DFT results

According to r2SCAN meta-GGA, 3C-SiC in F4̄3m has a volume per atom of 10 A^3/atom. In experiments on it, the volume is 10.35 Å³/atom (diffraction).
At the vdW-DF level, a (0001)-oriented trigonal Co-Ni compound CoNi₂ surface in P3̄m1 (6.0 Å thick) (remark: doubtful: it includes the strain energy of another functional's geometry) shows a surface energy of 1.9 J m-2.
At the PBE+D3(BJ) level, a Pb_Bi center in orthorhombic BiSbS₂I₂ in Pmc2₁ (site fraction 1/4) shows a lattice constant a of 4.063 angstrom, a lattice parameter b of 10.14 angstrom, a lattice parameter c of 8.541 angstrom, an average bond length at the dopant site (3 nearest neighbors) of 2.871 angstrom and a change in cell volume per atom of -0.045 %.
At the AM05 level, the (010) surface of HfTiN in Cmmm (14.9 Å film) shows a work function φ of 3.0 eV.
At the HSE06@PBE level, a 2D sheet of monoclinic HSnPO₃ in Cc (2-layer slab) shows a valence band maximum below the vacuum level of 6.6 eV.
According to GGA-PBE, NaLiSn4As4 in P2/m has a bulk elastic modulus of 33 GPa.
At the DFT-LDA level, NiTe in R-3m shows a volume per atom of 20 A^3/atom. Experiment gives NiTe (P63/mmc) a volume of 18.15 Å³/atom (diffraction).
According to rev-vdW-DF2, a Mo_Ta center in cubic Ta-Nb-Co compound TaNbCo₆ in Fm3̄m (site fraction 1/4) has a density of states within about 0.4 eV of the Fermi energy of 0.987 states/eV per atom.
According to GGA-PBEsol, a (101̄0)-oriented trigonal Fe-Ni compound Fe₂Ni surface in P3̄m1 (3.5 Å thick) has a work function φ of 4.2 eV.
According to GGA-PBE, RuWO5 in Amm2 has a density of states within about 0.4 eV of the Fermi energy of 0.260 states/eV per atom.
According to PET-MAD-S 1.6 (machine-learned potential), IrPtGeSi in Pmn21 has an E_form of -0.6 eV/atom.
According to GGA-PBE, monoclinic Ta-V compound Ta₅V in P2/m has a calculated band gap Eg of 0.0 eV.